First-principles data

FeBrCl, ultrathin sheet; PBE+U; calculated band gap: 2.45 eV
rutile SnO2 (P42/mnm, no. 136), (110) biaxial strain, ε = +1%; r²SCAN; V/N: 12.3 Å³ per atom; vs experiment: unstrained SnO2 (P42/mnm): volume = 11.92 Å³/atom (diffraction)
HfSiC2 (R3m, no. 160), at p = 9 GPa; HSE06@PBE; calculated band gap: 2.05 eV
Nb3Si5C4Ge4 (Pm, no. 6); PET-OMat-S (machine-learned potential) (remark: without LO-TO splitting); highest Γ-point phonon frequency: 878 cm^-1
CaFeGeO4 (Pnma); PBE+U; magnetic moment per atom: 0.00 μB per atom
SnK2GeCl6 (Pm, no. 6), (100) biaxial strain, ε = -1.5%; LAK; E_strain: 1.335 meV per atom; average in-plane stress (tensile positive): -0.394 GPa
ordered HgS0.2Se0.8 (R3m, no. 160), uniaxial strain ε = -1% along [0001]; GGA-PBE; V/N: 30.2 Å³ per atom
Hf2Zr2AuCu (C2/m), -1.5% biaxial strain in the (010) plane; LDA; calculated band gap: 0.00 eV
ordered Mg0.8Hg0.2O (R-3m, no. 166); GGA-PBE; V/N: 10.6 Å³ per atom
LiNaI6O16 (P-4, no. 81), at p = 10 GPa; GGA-PBE; electron band mass: 0.56 mₑ
GaInAsSb (Pmn21, no. 31); SevenNet-0 (machine-learned potential); V/N: 29.5 Å³ per atom
AlB7N8 (Cm, no. 8), at p = 1 GPa; GFN1-xTB (tight binding) (remark: doubtful: it relaxed to a cell whose proportions differ from the given one's by over 8%); V/N: 10.2 Å³ per atom
ordered Zr0.75Ti0.25Si (Pm, no. 6); LDA; density of states N(E) averaged over approximately EF ± 0.2 eV: 0.288 states/eV per atom
Al2GaP3 (P3m1, no. 156), in the GaAl2As3 lattice; GGA-PBEsol (remark: without LO-TO splitting); highest Γ-point phonon frequency: 386 cm^-1
Mn2IrCo (C2/m), at 7.5 GPa; WC (remark: not the ground state); density of states N(E) averaged over approximately EF ± 0.2 eV: 1.508 states/eV per atom; average Fermi velocity: 2.842 10⁵ m/s; maximum spin magnetic moment on a single atom: 0.000 Bohr magnetons
ordered Si0.5Ge0.5 (P-6m2, no. 187), (10-10) biaxial strain, ε = -1%; GFN1-xTB (tight binding); E_strain: 2.201 meV per atom; average in-plane stress (tensile positive): -1.531 GPa